Simulation summary

crystal & symmetry & case & experiment & theory & remark & result \\
\hline
MnCoPd₃Ni₃ & P4̄m2, #115 & - & - & PBEsol & - & density of states within about 0.2 eV of the Fermi level 1.140 states/eV per atom; spin polarisation near the Fermi level -63.03 %; largest spin moment on one atom 3.484 μB \\
Ga₃SbN₄ & Amm2, #38 & using the Ga₃AlN₄ cell parameters & - & PBEsol & - & mean distance to the nearest neighbour 1.902 Å; mean distance from the Sb site to its 4 nearest neighbours 2.102 Å \\
CdZrCSe & P3m1, #156 & +1% strain applied along the [0001] axis & - & PBE+D2 & - & energy relative to the unstrained cell 0.417 meV/atom; uniaxial stress, positive in tension 0.621 GPa \\
PdSb2 & Pa-3 & - & volume = 22.45 Å³/atom (diffraction) & PBE & - & volume 23.5 Å³ per atom \\
SnSi₆C₇ & R3m, #160 & -0.75% strain applied along the [0001] axis & - & PBEsol+D3 & - & electron effective mass 0.40 electron masses \\
MnFePd & Fmm2 & - & - & MACE-MPA-0 (machine-learned potential) & - & formation energy 0.01 eV per atom \\
FeCo₃PtNi₃ & P4mm, #99 & uniaxial [001] strain of +2%, laterally clamped & - & EAM (force field) & - & energy relative to the unstrained cell 2.756 meV/atom; uniaxial stress, positive in tension 3.843 GPa \\
PtPdCo2 & Pmmm & - & - & EAM (force field) & - & shear modulus (Hill average) 66.18 GPa; Young's modulus (Hill average) 180.6 GPa; Poisson's ratio (Hill average) 0.365; longitudinal speed of sound in a polycrystal 4.809 km/s; transverse speed of sound in a polycrystal 2.220 km/s; elastic Debye temperature 316.9 K \\
IrCoGeSi & P2₁, #4 & uniaxial [100] strain of +1.5%, laterally clamped & - & PBE & - & mean distance to the nearest neighbour 2.334 Å; shortest distance from Ge to its first shell of neighbours 2.350 Å; longest distance from Ge to its first shell of neighbours 3.027 Å \\
BiSbIBr₅ & - & 2D sheet, in-plane ε_xx = ε_yy = +2.25% & - & PET-OMat-S (machine-learned potential) & - & energy relative to the unstrained cell 2.967 meV/atom; mean in-plane stress, positive in tension 0.348 N/m \\
FeCl₃ (ferric chloride) & Pm3̄m, #221 & - & - & PBEsol & - & magnetic moment 0.00 μB per atom \\
PtGe₄STe₄ & Cm, #8 & - & - & PBE & doubtful & density of states within about 0.2 eV of the Fermi level 0.160 states/eV per atom \\